Formula, Space group, System, Functional, Result, measured
tetragonal intermetallic NbPt2, "I4/mmm, No. 139", -, rev-vdW-DF2, V/N 16 Å³ per atom, NbPt2 (Immm): volume = 15.60 Å³/atom (diffraction)
hexagonal intermetallic MgLi5, "P-62m, No. 189", fixed MgSn5 cell, WC, electronic DOS in a window of about ±0.2 eV centered on the Fermi energy 0.516 states/eV per atom, -